DFT results

AuSb2Sn (space group Cmmm) (at 1 GPa) was studied in r2SCAN meta-GGA, where its lowest zone-center optical phonon frequency (negative if imaginary) equals 49.99 1/cm.
Ag2SnZn (space group I-4m2) was studied in DFT (PBEsol), where its C13 equals 71.96 GPa, its C33 equals 122.8 GPa, its C44 equals 5.72 GPa, its ħω_p (directional average) equals 7.858 eV, its in-plane Drude plasma frequency equals 7.942 eV and its unscreened plasma frequency along c equals 7.687 eV.
Hf2Se4TaTe2 (space group P3m1) (+1% uniaxial strain along [1-100], other dimensions held) was studied in rVV10, where its density of states within about 0.2 eV of the Fermi energy equals 0.401 states/eV per atom, its E_strained − E_unstrained equals 0.708 meV atom⁻¹ and its uniaxial stress (+ tensile, − compressive) equals 0.882 GPa.
MgVO3 (space group Cmcm) (-2% uniaxial strain along [001]) was studied in HSE06 hybrid DFT, where its magnetization M equals 0.2 μB per atom.
Within MS1, Cl2CuK (space group I-42d) (-1.5% biaxial strain in the (001) plane) is found to have a mean atomic volume of 25 Å3/atom.
Within PET-OMAD-S (machine-learned potential), C5Si2Sn (space group I-4) is found to have an isotropic shear modulus μ (Hill approximation) of 163.8 GPa, a Young's modulus E in the Hill approximation of 394.2 GPa, a C11 of 377.0 GPa, a C12 of 136.4 GPa, a C13 of 141.1 GPa and a C33 of 402.4 GPa.
WC-type SZr (space group P-6m2) (+2% biaxial strain in the (10-10) plane, other dimensions held) was studied in r2SCAN meta-GGA, where its theoretical E_g equals 0.0 eV. Experimentally, unstrained SZr (NaCl type, Fm-3m) has a band gap of 0 eV (a metal, no gap).
Within N12, CuNiO2 (space group C2/m) (+1% biaxial strain in the (001) plane) is found to have a magnetization M of 0.2 μB per atom.
Be2MgP2 (space group P-3m1) (on the lattice of MgBe2As2) was studied in PBEsol+D3(BJ), where its theoretical E_g equals 1.1 eV.
Within DFT (PBEsol), Cd2Pt2SSe3 (space group R3m) is found to have a formation energy per atom of -0.2 eV atom⁻¹.
GeMo2 (space group P4/nmm) was studied in HSE06 hybrid DFT, where its formation energy per atom equals 0.0 eV atom⁻¹.
Within DFT-LDA, Mo4PtRh3 (space group Cmm2) is found to have a theoretical E_g of 0.0 eV.
Within HSE06 hybrid DFT, Hf3TaN4 (space group P-6m2) is found to have a density of states within about 0.2 eV of the Fermi energy of 0.296 states/eV per atom.
Within DFT-LDA, AuLaOSe (space group P4/nmm) is found to have a mean atomic volume of 18 Å3/atom.
Within MS2, ordered Mg0.5Cd0.5O (space group R-3m) is found to have a theoretical direct band gap of 2.054 eV.
B4GaP4Sb (space group I-4) was studied in MS0, where its formation energy per atom equals -0.3 eV atom⁻¹.
GaAl2BN4 (space group I-42m) (-3% biaxial strain in the (001) plane) was studied in PET-OMAD-S (machine-learned potential), where its E_strained − E_unstrained equals 20.07 meV atom⁻¹ and its direction-averaged in-plane stress σ_ip (positive for tension) equals -11.82 GPa.
Within MACE-MPA-0 (machine-learned potential), Co9IrNi2 (space group P-62m) is found to have a mean atomic volume of 11 Å3/atom.
Within DFT-LDA, Ga2Ru (space group I4/mmm) (remark: doubtful: it includes the strain energy of another functional's geometry) is found to have a formation energy per atom of -0.4 eV atom⁻¹. Experiment gives Ga2Ru (Fddd) a formation enthalpy of -123 kJ/mol, or -0.4249 eV/atom (powder, high-temperature direct synthesis calorimetry).
Within r2SCAN meta-GGA, corundum-type O3V2 (space group R-3c) (-2.4% biaxial strain in the (10-10) plane) is found to have a magnetization M of 0.8 μB per atom.
CsLiMnTe2 (space group I-4m2) (+1.6% biaxial strain in the (001) plane) was studied in HSEsol (remark: not the ground state), where its theoretical E_g equals 2.0 eV.
Within PET-OMat-S (machine-learned potential), FeLaMnPb2 (space group I-4m2) (remark: not the ground state) is found to have a lowest zone-center optical phonon frequency (negative if imaginary) of -46.71 1/cm.
AlNb8 (space group Fmmm) was studied in DFT (PBEsol), where its Debye temperature Θ_D from the average sound velocity equals 331.1 K.
Co2O7P2 (space group C2/m) was studied in HISS, where its magnetization M equals 0.5 μB per atom.